| formula | space group | case | experiment | theory | remark | result |
|---|---|---|---|---|---|---|
| RuNi$_3$ | R$\bar{3}$m, No. 166 | - | - | GGA-PBE | - | density of states within about 0.2 eV of the Fermi level 1.699 states/eV per atom; mean Fermi velocity 2.357 10⁵ m/s; spin polarisation near the Fermi level -35.49 %; largest spin moment on one atom 0.563 μB |
| wurtzite MgO | P6$_3$mc, No. 186 | - | MgO (Fm-3m): volume = 9.34 Å³/atom (300 K, diffraction) | rigid-ion Morse (force field) | - | volume 12.1 Å³/atom |
| Ga$_3$Sb$_2$P$_5$ | R3m, No. 160 | - | - | GGA-PBE | doubtful: the gap is so narrow that the bands may be inverted | hole mass (harmonic mean over directions) 0.249 m_e |
| InBAsP | Pmn21 | - | - | HSE06@PBE | - | computed band gap 0.82 eV |
| beta′-AlNi$_2$Ti | - | - | - | r2SCAN meta-GGA | - | density of states within about 0.2 eV of the Fermi level 0.812 states/eV per atom; mean Fermi velocity 3.256 10⁵ m/s |
| PtNbS$_4$ | - | two-dimensional structure | - | vdW-DF-C09 | - | work function 5.23 eV |
| Ni$_4$MnCo$_2$Pd | P$\bar{4}$m2, No. 115 | - | - | LDA (VWN) | - | net magnetic moment 1.06 μB/atom |
| Ni$_4$Ge$_8$Si | I4$_1$/a, No. 88 | - | - | GGA-PBE | - | net magnetic moment 0.00 μB/atom |
| AlNb$_3$CN$_3$ | Pmm2, No. 25 | - | - | PET-OMat-S (machine-learned potential) | without LO-TO splitting | highest zone-center phonon frequency 632 cm-1 |
| VTiC$_2$ | P4/mmm, No. 123 | - | - | GGA-PBEsol | - | lowest optical phonon at the zone centre (negative if imaginary) 290.6 cm⁻¹ |
| TiGe$_3$O$_8$ | Cmmm, No. 65 | in the TiSi$_3$O$_8$ lattice | - | GGA-PBEsol | - | mean distance to the nearest neighbour 1.817 Å; mean distance from the Ge site to its 6 nearest neighbours 1.821 Å |
| TiHf$_2$Se$_6$ | - | two-dimensional structure, uniaxially strained in-plane by +2%, normal to a shortest lattice vector, remaining dimensions unchanged | - | GGA-PBEsol | - | mean distance to the nearest neighbour 2.587 Å; height between the outermost atoms 3.095 Å; shortest distance from Se to its first shell of neighbours 2.564 Å; longest distance from Se to its first shell of neighbours 2.655 Å |
| Pb3HgSnS5 | I4mm | at 2 GPa | - | GGA-PBEsol | - | computed band gap 0.00 eV |
| Ni$_3$PtCo$_2$Fe$_6$ | Pm, No. 6 | - | - | GGA-PBEsol | - | net magnetic moment 1.77 μB/atom |
| SnGe | F-43m | at 1.5 GPa | - | AM05 | - | density of states at the Fermi level 0.037 states/eV per atom |
| BiIn$_2$Br | Imm2, No. 44 | - | - | PET-OMat-S (machine-learned potential) | doubtful: it relaxed to a cell whose proportions differ from the given one's by over 8% | lowest optical phonon at the zone centre (negative if imaginary) 15.20 cm⁻¹ |
| Sc$_2$MgGeO$_6$ | P2$_1$/c, No. 14 | - | - | GGA-PBEsol | - | static dielectric constant 21.7 |
| TaMoS4 | Pm | -1.2% biaxial strain in the (001) plane | - | PBE+D3(BJ) | - | computed band gap 0.00 eV |
| MoVS$_2$Se$_2$ | P$\bar{6}$m2, No. 187 | - | - | r²SCAN+rVV10 | - | net magnetic moment 0.17 μB/atom |
| Ge$_2$SiN$_4$ | Cc, No. 9 | under 8 GPa pressure | - | PBE+D3(BJ) | - | mean electron effective mass 0.33 m_e |
| Ti$_3$CN$_2$ | Immm, No. 71 | -0.8% isotropic strain within the (001) plane | - | GGA-PBE | - | lattice constant a 2.999 Å; lattice constant b 4.235 Å; lattice constant c 9.132 Å; density 5.258 g/cm³; mean distance to the nearest neighbour 2.118 Å; shortest distance from Ti to its first shell of neighbours 2.118 Å |
| beta-Ge$_3$N$_4$ | - | - | Ge3N4 (phase not stated): formation enthalpy = -61.9 kJ/mol (298 K) | SevenNet-0+D3(BJ) (machine-learned potential) | - | formation energy -0.21 eV/atom |
| InFe$_2$O$_4$ | R$\bar{3}$m, No. 166 | +1.5% isotropic strain within the (0001) plane | - | PET-OMat-S (machine-learned potential) | - | energy relative to the unstrained cell 4.344 meV/atom; mean in-plane stress, positive in tension 3.682 GPa |
| Al$_2$Mo | I4/mmm, No. 139 | - | - | GGA-PBE | without LO-TO splitting | highest zone-center phonon frequency 308 cm-1 |
| Ni$_2$Pd$_3$Co$_3$ | Pmm2, No. 25 | - | - | EAM (force field) | - | bulk modulus 168 GPa |
| InSc$_4$Y$_3$N$_8$ | Pm, No. 6 | - | - | PBE0 | - | computed smallest direct gap 2.238 eV |
| NaNO2 | Imm2 | +1.6% uniaxial strain along [001], other dimensions held | - | GGA-PBEsol | - | mean distance to the nearest neighbour 1.567 Å; shortest distance from O to its first shell of neighbours 1.267 Å; longest distance from O to its first shell of neighbours 1.267 Å |
| GeSe | - | two-dimensional structure | - | vdW-DF-C09 | - | computed smallest direct gap 1.172 eV |
| ScInSi2O7 | C2 | +4.5% shear strain between [010] and [001] | - | PW91 | - | computed band gap 3.47 eV |
| TiBaS$_3$ | R3m, No. 160 | - | TiBaS3 (hexagonal room-temperature phase, P63cm): band gap = 0.3 eV (300 K, scanning tunnelling spectroscopy) | HSE03 | - | computed band gap 0.65 eV |
| L10 FePt | P4/mmm | +1% biaxial strain in the (001) plane | FePt (P4/mmm): ordered moment = 2.8 μB (for Fe, by neutron diffraction, on a bulk sample) | LDA (VWN) | - | density of states within about 0.2 eV of the Fermi level 0.701 states/eV per atom; mean Fermi velocity 4.790 10⁵ m/s; spin polarisation near the Fermi level -33.35 %; largest spin moment on one atom 2.847 μB |
| Sn$_2$CuAu | P$\bar{3}$m1, No. 164 | -1.5% axial strain in the [1$\bar{1}$00] direction | - | GGA-PBE | - | volume 21.4 Å³/atom |